DFT results

At the r2SCAN+rVV10 level, GdIn15Te8Se16 (space group Cm) (remark: the magnetic order is undecided) shows a largest atomic magnetic moment of 7.00 μB, a μ_0M_s of 0.06 T and a FM stabilisation energy against the most favourable competing order of 0.0 meV per magnetic atom.
According to DFT-r2SCAN, Eu2B2O5 (space group P21/c) has a largest atomic magnetic moment of 6.73 μB, a μ_0M_s of 1.35 T and a FM stabilisation energy against the most favourable competing order of 1 meV per magnetic atom.
According to r2SCAN+U, Ni(IO3)2 (space group P21) has a largest atomic magnetic moment of 1.71 μB, a μ_0M_s of 0.00 T and a FM stabilisation energy against the most favourable competing order of -1 meV per magnetic atom.
At the DFT-r2SCAN level, Li7SrCo10Al12 (space group Amm2) (remark: the magnetic order is undecided) shows a largest atomic magnetic moment of 0.72 μB, a μ_0M_s of 0.06 T and a Fermi-level spin polarization magnitude of 3 %.
According to r2SCANh, Sr2FeTiO6 (space group P4/mmm) (remark: the magnetic order is undecided) has a largest atomic magnetic moment of 3.41 μB, a μ_0M_s of 0.40 T and a FM stabilisation energy against the most favourable competing order of 1 meV per magnetic atom.
At the DFT-r2SCAN level, WCoB (space group C2/m) shows a largest atomic magnetic moment of 0.74 μB, a μ_0M_s of 0.00 T, a Fermi-level spin polarization magnitude of 0.00 % and a FM stabilisation energy against the most favourable competing order of -15.2 meV per magnetic atom.
At the r2SCAN+rVV10 level, Sc7C5 (space group C2/m) (remark: the magnetic order is undecided) shows a largest atomic magnetic moment of 0.03 μB, a μ_0M_s of 0.03 T and a Fermi-level spin polarization magnitude of 47 %.
According to DFT-r2SCAN, CuPdVO6 (space group P42nm) has a largest atomic magnetic moment of 0.93 μB, a μ_0M_s of 0.00 T and a FM stabilisation energy against the most favourable competing order of -69 meV per magnetic atom.
At the DFT-r2SCAN level, HfVN2 (space group I41/amd) shows a largest atomic magnetic moment of 1.82 μB and a μ_0M_s of 0.00 T.
At the DFT-r2SCAN level, MnGeO4 (space group P4/m) shows a largest atomic magnetic moment of 2.49 μB, a μ_0M_s of 0.00 T and a FM stabilisation energy against the most favourable competing order of -21 meV per magnetic atom.
At the r2SCAN+U level, Fe2SiO4 (space group R-3) shows a largest atomic magnetic moment of 3.34 μB, a μ_0M_s of 0.00 T and a FM stabilisation energy against the most favourable competing order of -22 meV per magnetic atom. When Fe2SiO4 (olivine, Pnma) is measured, the ordered moment is 3.9 μB (for Fe, Fe II site, neutron diffraction).
At the r2SCAN+rVV10 level, LiCrTe2 (space group R-3m) shows a largest atomic magnetic moment of 3.20 μB, a μ_0M_s of 0.00 T and a FM stabilisation energy against the most favourable competing order of -6 meV per magnetic atom. Measurements on LiCrTe2 (P-3m1) find an ordered moment of 3.09 μB (for Cr, 1.8 K, neutron powder diffraction).
According to DFT-r2SCAN, MnNi2Ag3 (space group Fd-3m) has a largest atomic magnetic moment of 3.54 μB, a μ_0M_s of 0.58 T, a Fermi-level spin polarization magnitude of 8 % and a FM stabilisation energy against the most favourable competing order of 37 meV per magnetic atom.
At the r2SCAN+U level, Ba4Cu3O6(SeO3) (space group R3m) shows a largest atomic magnetic moment of 0.53 μB, a μ_0M_s of 0.00 T and a FM stabilisation energy against the most favourable competing order of -140 meV per magnetic atom.
According to DFT-r2SCAN, Ru3Ta4O14 (space group P42/mnm) (remark: the magnetic order is undecided) has a largest atomic magnetic moment of 0.43 μB, a μ_0M_s of 0.10 T, a Fermi-level spin polarization magnitude of 100 % and a FM stabilisation energy against the most favourable competing order of 3.2 meV per magnetic atom.
According to HSE06+D3, CrAlSb2 (space group Imm2) (remark: the magnetic order is undecided) has a largest atomic magnetic moment of 3.43 μB, a μ_0M_s of 0.00 T and a FM stabilisation energy against the most favourable competing order of -13 meV per magnetic atom.
According to r2SCAN+U+rVV10, Cu2Ti5O12 (space group P21/c) has a largest atomic magnetic moment of 0.68 μB, a μ_0M_s of 0.00 T and a FM stabilisation energy against the most favourable competing order of -22 meV per magnetic atom.
According to r2SCAN+rVV10, Mg2FeRu3Os2Si8 (space group P-1) (remark: the magnetic order is undecided) has a largest atomic magnetic moment of 0.43 μB, a μ_0M_s of 0.00 T and a FM stabilisation energy against the most favourable competing order of -1 meV per magnetic atom.
At the r2SCAN+rVV10 level, Al8Cr7Se20 (space group R3m) (remark: the magnetic order is undecided) shows a largest atomic magnetic moment of 3.51 μB, a μ_0M_s of 0.38 T, a Fermi-level spin polarization magnitude of 100 % and a FM stabilisation energy against the most favourable competing order of 0.0 meV per magnetic atom.
At the DFT-r2SCAN level, CoB2 (space group P21/m) shows a largest atomic magnetic moment of 0.42 μB, a μ_0M_s of 0.00 T, a Fermi-level spin polarization magnitude of 0.00 % and a FM stabilisation energy against the most favourable competing order of -14 meV per magnetic atom.
According to r2SCAN+rVV10, GdBi31O16Se31S (space group P4mm) (remark: the magnetic order is undecided) has a largest atomic magnetic moment of 6.95 μB, a μ_0M_s of 0.04 T and a FM stabilisation energy against the most favourable competing order of 0.0 meV per magnetic atom.
According to DFT-r2SCAN, Sr5CdP2F (space group I4/mcm) has a largest atomic magnetic moment of 0.57 μB and a μ_0M_s of 0.00 T.
According to DFT-r2SCAN, Ba7CuIr8F48 (space group P1) (remark: the magnetic order is undecided) has a largest atomic magnetic moment of 0.64 μB, a μ_0M_s of 0.11 T and a FM stabilisation energy against the most favourable competing order of 0.0 meV per magnetic atom.
At the DFT-r2SCAN level, La4Pt6O19 (space group P-3m1) (remark: the magnetic order is undecided) shows a largest atomic magnetic moment of 0.32 μB, a μ_0M_s of 0.06 T, a Fermi-level spin polarization magnitude of 70 % and a FM stabilisation energy against the most favourable competing order of 0.0 meV per magnetic atom.
At the DFT-r2SCAN level, Ti2RuO6 (space group P42/mnm) shows a largest atomic magnetic moment of 1.10 μB, a μ_0M_s of 0.00 T and a FM stabilisation energy against the most favourable competing order of -15 meV per magnetic atom.
At the r2SCAN+U level, Cu3TiO4 (space group P-1) shows a largest atomic magnetic moment of 0.62 μB, a μ_0M_s of 0.00 T and a FM stabilisation energy against the most favourable competing order of -2 meV per magnetic atom.
At the DFT-r2SCAN level, NiCoO2 (space group R-3m) shows a largest atomic magnetic moment of 2.50 μB, a μ_0M_s of 0.32 T and a FM stabilisation energy against the most favourable competing order of -135 meV per magnetic atom.
According to DFT-r2SCAN, Zr3NbMoMnGe3 (space group Pmn21) has a largest atomic magnetic moment of 3.54 μB, a μ_0M_s of 0.00 T, a Fermi-level spin polarization magnitude of 0.00 % and a FM stabilisation energy against the most favourable competing order of -45 meV per magnetic atom.
According to r2SCAN+U, NiCoSn2O6 (space group R-3) has a largest atomic magnetic moment of 2.61 μB, a μ_0M_s of 0.10 T and a FM stabilisation energy against the most favourable competing order of -3 meV per magnetic atom.
According to DFT-r2SCAN, AgCu2PtO4 (space group Pnnm) has a largest atomic magnetic moment of 0.54 μB, a μ_0M_s of 0.00 T, a Fermi-level spin polarization magnitude of 0.00 % and a FM stabilisation energy against the most favourable competing order of -39 meV per magnetic atom.
According to DFT-r2SCAN, Y2BeSi (space group Amm2) has a largest atomic magnetic moment of 0.15 μB, a μ_0M_s of 0.11 T and a Fermi-level spin polarization magnitude of 6 %.
At the DFT-r2SCAN level, Cu3Ta6WO19 (space group P63/m) shows a largest atomic magnetic moment of 0.44 μB, a μ_0M_s of 0.00 T and a FM stabilisation energy against the most favourable competing order of -4 meV per magnetic atom.